1. C2 Nb1 Si1 [#156]: PBEsol crystal density 4.969 g/cm^3, average distance from each atom to its closest neighbor 1.958 angstrom, lattice constant a 3.189 angstrom, unit-cell edge length c 16.51 angstrom, mean distance d$_{avg}$ of the 4 nearest atoms from the Nb site 2.068 angstrom
2. Al2 Cu1 Ni2 Pt1 [#99]: PBE cell volume per atom 13 Å^3/atom
3. Fe3TlSe3 [P63/m], no spin: PBE lattice constant a 8.915 angstrom, unit-cell edge length c 4.114 angstrom, crystal density 7.140 g/cm^3, average distance from each atom to its closest neighbor 2.529 angstrom
4. Cd2 I1 Sb1 [#187], at 0.5 GPa: PBEsol lattice constant a 4.238 angstrom, unit-cell edge length c 7.381 angstrom, crystal density 6.850 g/cm^3, average distance from each atom to its closest neighbor 2.995 angstrom, mean distance d$_{avg}$ of the 7 nearest atoms from the Cd site 3.088 angstrom
5. iron trigallide (FeGa$_{3}$) [#136], +1.2% biaxial strain in the (001) plane: r2SCAN lattice constant a 6.260 angstrom, unit-cell edge length c 6.407 angstrom, crystal density 7.010 g/cm^3, average distance from each atom to its closest neighbor 2.368 angstrom, min. Fe–1NN distance 2.361 angstrom, maximum first-shell bond length around iron 2.781 angstrom; vs expt.: unstrained FeGa3 (P42/mnm): a = 6.265, c = 6.557 Å (powder X-ray diffraction with Si internal standard)
6. CuAu-ordered GaAlN2 [P-4m2], -2% biaxial strain in the (001) plane: RPBE cell volume per atom 11 Å^3/atom
7. niobium diantimonide (NbSb$_{2}$) [#12], -1.6% biaxial strain in the (010) plane: PBEsol cell volume per atom 22 Å^3/atom; vs expt.: unstrained NbSb2 (C2/m): volume = 22.35 Å³/atom (diffraction)
8. La4ZrSi2O12 [R-3], -1.6% biaxial strain in the (0001) plane: PBEsol strain-induced change in total energy 6.884 meV atom⁻¹, direction-averaged in-plane stress σ$_{ip}$ (positive for tension) -5.742 GPa
9. Se7 Te1 W4 [#156], -1.5% biaxial strain in the (0001) plane: PBE+D3(BJ) lattice constant a 3.257 angstrom, unit-cell edge length c 25.98 angstrom, crystal density 9.850 g/cm^3, average distance from each atom to its closest neighbor 2.545 angstrom, min. Te–1NN distance 2.703 angstrom, maximum first-shell bond length around tellurium 2.703 angstrom
10. TaTiSi4 [F222]: PBEsol cell volume per atom 14 Å^3/atom
11. Hg1 S2 Se2 Si1 Zn1 [#81], +1.5% biaxial strain in the (110) plane: PBE0 calculated minimum direct band gap 2.971 eV
12. S1 Sn2 Te3 [#8], -3% biaxial strain in the (010) plane: r²SCAN+D3(BJ) cell volume per atom 29 Å^3/atom
13. As1 In3 N2 [#44], -1% biaxial strain in the (001) plane: PBEsol lattice constant a 3.696 angstrom, b-axis length 11.25 angstrom, unit-cell edge length c 5.423 angstrom, crystal density 6.588 g/cm^3, average distance from each atom to its closest neighbor 2.238 angstrom, min. As–1NN distance 2.579 angstrom
14. S6 Se1 Sn2 Ta1 Te1 V1 [#156], +1.6% biaxial strain in the (0001) plane: rVV10 near-Fermi-level density of states (DOS, window half-width ≈ 0.4 eV) 0.423 states/eV per atom, electron spin polarization in an energy window around E$_{F}$ 38.40 %, largest atomic spin magnetic moment 1.192 Bohr magnetons, strain-induced change in total energy 4.896 meV atom⁻¹, direction-averaged in-plane stress σ$_{ip}$ (positive for tension) 2.006 GPa
15. TaNbTiVO8 [Cm]: MACE-MPA-0 (machine-learned potential) cell volume per atom 14 Å^3/atom
16. cubic rubidium magnesium fluoride: MACE-MPA-0 (machine-learned potential) cell volume per atom 14 Å^3/atom
17. Cd4 S3 Se3 Zn2 [#156]: HSE06 calculated minimum direct band gap 1.812 eV
18. Ti3AuC [Pm-3m]: PBEsol (remark: without LO-TO splitting) ω$_{max}$(Γ) 707 cm-1
19. beta-tin nitride: PBE cell volume per atom 17 Å^3/atom
20. antimony telluride (Sb$_{2}$Te$_{3}$), freestanding sheet: PBEsol electron affinity 4.3 eV
21. Ge2Y2Te5 [P-3m1]: PET-OMat-S (machine-learned potential) (remark: without LO-TO splitting) ω$_{max}$(Γ) 189 cm-1
22. Cd1 S3 Zn2 [#156], +3% uniaxial strain along [11-20]: Stillinger-Weber (force field) cell volume per atom 22 Å^3/atom
23. MnTe [P63/mmc], at 2 GPa: LDA (remark: doubtful) near-Fermi-level density of states (DOS, window half-width ≈ 0.2 eV) 0.315 states/eV per atom
24. Ge2 Si1 Zr1 [#8]: PBEsol cell volume per atom 20 Å^3/atom